Computed values

formula  symmetry  system  theory  remark  result  experiment
Ca5EuMn2N6  Pm  -  DFT (r2SCAN)  -  net spin moment 0.79 μB/atom  -
V2Mo2O11  P2_1/m  -  r2SCAN+rVV10  -  net spin moment 0.00 μB/atom  -
TmV17B36  P6/mmm  -  DFT (r2SCAN)  -  V/N 8.0 A^3/atom  -
ReFeB4  Pmma  -  DFT-PBEsol  -  theoretical density 9.54 g/cm^3; DOS at the Fermi level 0.24 per eV per atom  -
Pt4Br5F11  P1  -  r2SCAN+rVV10  -  V/N 17.6 A^3/atom  -
Sc6B8NF  P3m1  -  DFT-PBEsol  -  formation energy per atom -1.24 eV atom⁻¹  -
skutterudite iridium triantimonide  -  -  r2SCAN+rVV10  -  V/N 25.1 A^3/atom  volume 24.76 Å³/atom (diffraction)
CsScAl4CTe2Se4 (301) surface  I-4m2  -  DFT (r2SCAN)  perhaps lowered by a distortion  γ_surf 0.62 J/m2  -
RbSc2Ti3N6  P6_3/mmc  -  DFT (r2SCAN)  -  bulk modulus 188 GPa  -
Rb2HfSi3O9  P63/m  (10-10) surface  DFT (r2SCAN)  -  γ_surf 0.86 J/m2  -
MnIn15Te7Se16Br  Cm  -  r2SCAN+rVV10  the magnetic order is undecided  net spin moment 0.12 μB/atom  -
Be4ZrN4  P4/nbm  -  DFT (r2SCAN)  -  V/N 8.2 A^3/atom  -